Computed values

Within PET-MAD-S 1.6 (machine-learned potential), monoclinic Tl2SrPbI6 (C2/m, monoclinic) (biaxially strained by -4.5% in the (001) plane) is found to have a V/N of 40.6 Å3/atom.
tetragonal FeCo2Ni (P4/mmm, tetragonal) was studied in GGA-PBE, where its calculated density equals 8.712 g/cc, its average nearest-neighbor distance equals 2.493 Å, its unit-cell parameter a equals 3.525 Å, its lattice constant c equals 3.564 Å and its average distance from the Co site to its 12 nearest neighbors equals 2.502 Å.
Within DFT-LDA, trigonal Al2B4N5P (P3m1, trigonal) (remark: doubtful: the k-mesh, or the interpolation on it, may be too coarse) is found to have a D(E) averaged from about 0.4 eV below to about 0.4 eV above EF of 0.167 states/eV per atom.
Experimentally, BaS (Fm-3m) has a highest zone-centre phonon of 150 cm⁻¹ (infrared reflection TO mode). Within GGA-PBE, rock salt BaS (remark: without LO-TO splitting) is found to have an ω_max(Γ) of 141 cm-1.